DyRhPd₆ (space group Fm-3m) was studied in r²SCAN, where its heat of formation equals -0.42 eV/atom.
BeMoN₂ (space group R3m) was studied in HSE06, on the structure from r²SCAN, of the electrons alone, at long wavelengths, where its n_HSE06 equals 3.323 and its HSE06 birefringence equals 1.172.
Cs₂AuNb₂Cl₅ (space group I4/mmm) was studied in r²SCAN+rVV10, where its largest atomic magnetic moment equals 1.13 μB, its magnetic polarization J equals 0.00 T, its magnitude of the spin polarisation P at the Fermi energy equals 0.0 % and its energy gain of the FM state over the most stable alternative spin configuration equals -47 meV per magnetic atom.
Within r²SCAN, LuMgPt (space group P-62m) is found to have a theoretical density of 10.79 g/cm^3, an energy relative to competing phases of 12 meV atom⁻¹, a cohesive energy (E_coh) of 4.92 eV/atom and a DOS(E_F) of 0.64 per eV per atom.
CsBaCl₃ (space group Pm-3m) was studied in r²SCAN0, where its heat of formation equals -2.63 eV/atom.
BaMn₂P₂ (space group I4/mmm) was studied in r²SCAN+rVV10, where its volume per atom equals 20.9 Å³/atom. Experimentally, BaMn2P2 (I4/mmm) has a volume of 21.29 Å³/atom (diffraction).
ScUS₃ (space group Cmcm) was studied in r²SCAN+rVV10, where its heat of formation equals -2.09 eV/atom.
Within r²SCAN, Cu₂AuZn (space group P4/nmm) is found to have a heat of formation of -0.10 eV/atom.
Within an optimally tuned hybrid (PBE-based), CaCdO₂ (space group R-3m) is found to have a tuned short-range Fock exchange fraction α of 22.6 % and a quadratic spread of the Wannier function used to tune the functional of 1.60 Å².
Within G0W0 with the Bethe-Salpeter equation (from r²SCAN), normal spinel Mg2TiO4 (space group Fd-3m) is found to have a calculated optical energy gap from BSE on top of G0W0 of 5.51 eV, a lowest direct excitonic transition energy from G₀W₀ and the Bethe–Salpeter equation of 5.51 eV and a calculated binding energy of the exciton associated with the optical gap of 1.88 eV.
Within HSE, NbBO4 (space group I41/amd) is found to have a heat of formation of -2.67 eV/atom.
Within r²SCAN, the (211) surface of ReAl (space group Pm-3m) is found to have an E_vac − E_F of 4.58 eV.